formula & space group & case & expt. & functional & remark & result \\
\hline
monoclinic C$_{20}$H$_{18}$ & C2 & +3.6% (001) biaxial strain & - & PET-MAD-S 1.6+D3(BJ) (machine-learned potential) & - & E(ε) − E(0) 0.636 meV per atom; mean biaxial stress (tension positive) 0.277 GPa \\
tetragonal lithium cyanamide & I4/mmm & +0.5% (001) biaxial strain & unstrained Li2CN2 (I4/mmm): volume = 11.78 Å³/atom (diffraction) & optB88-vdW & - & volume 11.9 Å³/atom \\
LaNd2SnO & P4/mmm & -2% biaxial strain in the (001) plane & - & HISS & doubtful: the cells may be in different spin or electronic states, so their differences needn't come from the stated change & net magnetization 1.36 Bohr magnetons per atom \\
Ruddlesden-Popper Sr2SnO4 & I4/mmm & -3% uniaxial strain along [110] & - & r²SCAN & - & volume 14.7 Å³/atom \\
orthorhombic tin telluride & Pnma & under uniaxial strain of +1% in the [010] direction, other dimensions fixed & unstrained SnTe (rock salt, Fm-3m): band gap = 0.18 eV & rev-vdW-DF2 & doubtful: the gap is so narrow that the bands may be crossed or inverted & computed lowest direct band-gap energy E$_{dir}$ 0.449 eV \\
orthorhombic MoNbO$_5$ & Amm2 & pressurized to 2 GPa & - & MS1 & - & DOS near E$_F$ (about ±0.2 eV) 0.138 states/eV per atom; spin polarisation in the vicinity of the Fermi level 57.29 %; largest local spin magnetic moment μ$_{spin}$ 0.807 μ_B \\
rhombohedral In$_2$Mg$_3$Ni$_2$ & R$\bar{3}$m & - & - & GGA-PBEsol & - & volume 17.3 Å³/atom \\
triclinic C$_6$H$_{14}$F$_2$N$_2$O$_{10}$Sn$_2$ & P$\bar{1}$ & pressurized to 2 GPa & - & HSE & doubtful & effective mass of electrons 1.80 mₑ \\
trigonal CGe$_3$Pb$_8$ & P3m1 & - & - & r2SCAN+rVV10 & doubtful: it includes the strain energy of another functional's geometry & E$_{form}$ 0.52 eV atom⁻¹ \\
tetragonal Co$_2$Cr$_2$GaIr$_2$Si & P$\bar{4}$m2 & - & - & r²SCAN & without LO-TO splitting & ω$_{max}$(Γ) 347 cm⁻¹ \\
Mg2Rh2Ga3 & C2/m & - & - & SevenNet-l3i5 (machine-learned potential) & doubtful: it relaxed to a cell whose proportions differ from the given one's by over 8% & lowest q = 0 optical phonon frequency ν$_{opt}$ (minus sign if imaginary) 74.76 cm⁻¹ \\
rhombohedral Co$_6$MoNi$_3$Ti$_2$ & R3m & - & - & GGA-PBEsol & - & volume 11.1 Å³/atom \\
Heusler TiCo2Al & Fm-3m & +3% uniaxial strain along [001] & unstrained TiCo2Al (L2_1, Fm-3m): saturation moment per atom = 0.175 μB & r2SCAN-L & - & net magnetization 0.25 Bohr magnetons per atom \\
CaInSn & P63/mmc & at 0.5 GPa & - & PET-OMat-S (machine-learned potential) & - & volume 27.5 Å³/atom \\
monoclinic KNbO$_6$Sc$_2$ & C2/m & - & - & SevenNet-0 (machine-learned potential) & - & volume 13.0 Å³/atom \\
monoclinic C$_6$H$_7$N$_3$O$_3$ & P2$_1$/c & +0.8% (001) biaxial strain & - & r2SCAN+D3(BJ) & doubtful & effective mass of electrons 4.71 mₑ \\
trigonal Ba$_2$CaS$_3$ & P$\bar{3}$m1 & with the lattice vectors of Ba$_2$SrS$_3$ & - & PET-OMAD-S (machine-learned potential) & - & Voigt–Reuss–Hill shear modulus 24.45 GPa; VRH Young's modulus 60.43 GPa; elastic constant C$_{11}$ 66.22 GPa; elastic constant C$_{12}$ 22.02 GPa; elastic constant C$_{13}$ 24.33 GPa; elastic constant C$_{33}$ 69.48 GPa \\
rhombohedral barium hexafluoroplumbate & R$\bar{3}$ & - & - & GGA-PBEsol & - & computed lowest direct band-gap energy E$_{dir}$ 3.431 eV \\
orthorhombic CoFeNi$_6$ & Cmcm & (010)-plane biaxial strain: +1%, cell clamped out of plane & - & GGA-PBEsol & - & DOS near E$_F$ (about ±0.4 eV) 1.114 states/eV per atom; spin polarisation in the vicinity of the Fermi level -66.38 %; largest local spin magnetic moment μ$_{spin}$ 2.853 μ_B; E(ε) − E(0) 3.061 meV per atom; mean biaxial stress (tension positive) 4.594 GPa \\
orthorhombic vanadium dioxide & Cmcm & - & VO2 (P21/c): density = 4.65 g/cm³ & r²SCAN & doubtful: the run may have ended in a false, metastable or unconverged electronic or spin state & c-axis length 6.170 Å; density 3.892 g/cm³; ⟨d$_{NN}$⟩ 1.758 Å; minimum first-shell distance around V 1.678 Å; maximum first-shell bond length around vanadium 2.025 Å \\
tetragonal Co$_6$NiTi & P4/mmm & 67% unlike-species pairs, P4/mmm ordering & - & PBEsol+DMFT & - & computed band-gap energy 0.00 eV \\
rhombohedral Co$_3$FeSc$_2$ & R$\bar{3}$m & - & - & GGA-PBEsol & - & volume 13.0 Å³/atom \\
monoclinic AgF$_4$Pd & C2/m & - & - & GGA-PBEsol & - & elastic-constant Debye temperature T$_D$ 209.0 K \\
monoclinic F$_2$O$_9$Pb$_2$Ti$_4$ & C2/m & (010)-plane biaxial strain: +2%, cell clamped out of plane & - & optB88-vdW & - & effective mass of electrons 1.56 mₑ \\